Simulation summary

* CdInAsS [R3m], (112̄0) surface, 6.3 Å film: HISS (remark: doubtful: it includes the strain energy of another functional's geometry) specific surface energy 0.55 J/m^2
* SnGe₂Si₂C [Cm]: r2SCAN optical reflectance for 589 nm light 38.10 %, refractive index at a wavelength of 589 nm 4.105, optical extinction coefficient at a wavelength of 589 nm 0.683, refractive index at a wavelength of 193 nm 1.218, optical extinction coefficient at a wavelength of 193 nm 2.832
* V2MoMn, (110) film, about 8 Å thick: optB86b-vdW electronic density of states near the Fermi level (within about 0.2 eV) 1.095 states/eV per atom
* MgAgInS₃ [Cm]: PBEsol Debye temperature derived from elastic moduli 231.4 K
* HfPtS₃Se [Pm], two-dimensional crystal, 2 layers: HSE03 electron effective mass m* 0.38 m_0
* SrPtPdO₆ [P312], (112̄0) surface, 7.8 Å film: PBEsol electron work function 6.29 eV
* CdZn₃Te₄ [R3m], (112̄0) surface, 8.7 Å film: PBEsol+D3 electron affinity (EA) 3.49 eV
* Pd6Au5In [Immm], (001) surface, 12.5 Å film: HSE06 (remark: doubtful: it includes the strain energy of another functional's geometry) specific surface energy 1.18 J/m^2
* Ga3AlN2As2 [Pm], neutral As-on-N antisite (next to 1 Al and 3 Ga), 32-atom cell: PBEsol electronic density of states near the Fermi level (within about 0.4 eV) 0.130 states/eV per atom
* CaPtAl₂ [R3m], (112̄0) surface, 10.8 Å film: LDA (remark: doubtful) electronic density of states near the Fermi level (within about 0.2 eV) 0.444 states/eV per atom
* scheelite-type yttrium orthovanadate, (101) surface, 4.6 Å film: HSE06 average nearest-neighbor distance 1.777 angstrom, distance between the top and bottom atomic planes of the slab 4.086 angstrom, shortest interatomic distance d_min 1.668 angstrom
* BSe [R3m], sheet, 1 layer: r2SCAN calculated band gap E_g 3.01 eV
* gray arsenic: PET-OMat-S+D3(BJ) (machine-learned potential) volume per atom 21.1 Å³/atom [observed: volume 21.30 Å³/atom (4 K, diffraction)]
* Ba₂IrO₄ [I4/mmm], (001) surface, 19.8 Å film: r2SCAN average nearest-neighbor distance 2.226 angstrom, distance between the top and bottom atomic planes of the slab 17.48 angstrom, shortest interatomic distance d_min 2.011 angstrom
* YLuTa₂O₈ [C2], F_O (site 4 of 4), 6.25% F: PBE0@PBE calculated widest DOS gap near the Fermi level E_F 4.374 eV, calculated energy gap between occupied and unoccupied states 2.110 eV, M_tot per cell 1 Bohr magnetons, largest atomic spin magnetic moment 0.573 Bohr magnetons
* GaAlAs₂ [Pm], neutral Asᵢ, 48-atom cell: MS-B86bl M_tot per cell 1 Bohr magnetons, largest atomic spin magnetic moment 0.160 Bohr magnetons